DFT results

compound & space group & case & lab value & method & remark & calculated bandgap [eV] \\
\hline
MnNbCl$_{6}$ & P$\bar{3}$1m & - & - & PBE & doubtful: so small a gap may close between the k-points & 0.07 \\
Hg$_{6}$SSe$_{2}$Te$_{3}$ & P3m1 & - & - & LDA & - & 0.00 \\
Ge3SiO8 & C2 & +1% uniaxial strain along [100] & - & HSE06@PBE & - & 5.48 \\
PtSSe & P63mc & at 1 GPa & - & rev-vdW-DF2 & - & 0.00 \\
SbB$_{3}$N$_{4}$ & P$\bar{6}$m2 & in the unit cell of AlB$_{3}$N$_{4}$ & - & r2SCAN+rVV10 & - & 0.00 \\
Ba2YNbO6 & Fm-3m & -2% biaxial strain in the (111) plane & unstrained Ba2YNbO6 (Fm-3m): band gap 3.8 eV (powder, diffuse reflectance) & rev-vdW-DF2 & - & 2.86 \\
KSbS$_{2}$ & C2/c & +1.12% shear, axes [001] and [010] & unstrained KSbS2 (C2/c): band gap 1.67 eV (polycrystal, 300 K, database entry flagged as not calculated) & r²SCAN & - & 1.83 \\
AsAlNSb & P3m1 & in the unit cell of InAlNSb & - & r²SCAN & - & 0.00 \\
LaYO$_{3}$ & P3m1 & biaxially strained by +2.25% in the (10$\bar{1}$0) plane, cell otherwise fixed & - & HSE06@PBE & - & 5.78 \\
ordered Mg$_{0.25}$Zn$_{0.75}$O & I$\bar{4}$2m & +3% equibiaxial strain in (001) & Mg0.25Zn0.75O (alloy, P63mc): band gap 3.83 eV (film, optical absorption) & HSE06@PBE & - & 2.98 \\
Cs3AuS & P63/mmc & - & - & HSE06@PBE & - & 2.67 \\
HfWVC$_{2}$ & R3m & - & - & PBEsol & - & 0.00 \\
GeSSe & - & two-dimensional structure, uniaxially strained in-plane by -2.4%, normal to a shortest lattice vector & - & HSE06 & - & 0.34 \\
PbHgSeTe & R3m & - & - & r2SCAN+D3(BJ) & - & 0.78 \\
AlTaAs$_{2}$I$_{2}$ & Pm & 1 GPa & - & r²SCAN & - & 0.41 \\
MgZnSi2O6 & C2/c & +1.5% shear strain between [100] and [010] & - & HSE06+D3(BJ) & doubtful: the cell may not be fully relaxed & 5.97 \\